DFT results

We ran GFN1-xTB (tight binding) on SnGe5 (space group I-4m2) and found that its volume is 25.5 Å³/atom. When BiSb (space group P21/m) is calculated with MACE-MPA-0 (machine-learned potential), the volume is 34.9 Å³/atom. We ran DFT (PBE) on cubic K3Sb (space group Fm-3m) (at 1 GPa) and found that its volume is 36.7 Å³/atom. Measurements on K3Sb (Fm-3m) at ambient pressure find a volume of 38.29 Å³/atom (diffraction). When anatase titanium(IV) oxide is calculated with Buckingham (force field), the volume is 11.3 Å³/atom. As measured, TiO2 (I41/amd) has a volume of 11.17 Å³/atom (diffraction). When rubidium graphite (space group P6/mmm) (uniaxial [0001] strain of -1%) is calculated with SevenNet-l3i5 (machine-learned potential), the volume is 14.0 Å³/atom. We ran PET-OMat-S (machine-learned potential) on B2Al3N5 (space group R3m) and found that its volume is 8.8 Å³/atom. When SiO2 (space group P6422) (-2.4% biaxial strain in the (0001) plane) is calculated with r2SCAN+rVV10, the volume is 13.3 Å³/atom. Experimentally, unstrained SiO2 (P6222) has a volume of 13.23 Å³/atom (diffraction). We ran DFT (PBE) on 2H delafossite copper(I) gallium oxide and found that its volume is 11.4 Å³/atom. Experimentally, CuGaO2 (R-3m) has a volume of 11.32 Å³/atom (diffraction). When lithium indate (space group R-3m) (uniaxial [0001] strain of -1.5%) is calculated with LAK, the volume is 11.1 Å³/atom. We ran DFT (PBE) on Sn3GeO8 (space group Pmmm) and found that its volume is 11.9 Å³/atom. When La2RuAlO6 (space group P4/mmm) (at 2.5 GPa) is calculated with PET-OMat-S (machine-learned potential), the volume is 11.7 Å³/atom. We ran PBE+U on GdGaOSe2 (space group Pca2_1) and found that its volume is 21.0 Å³/atom.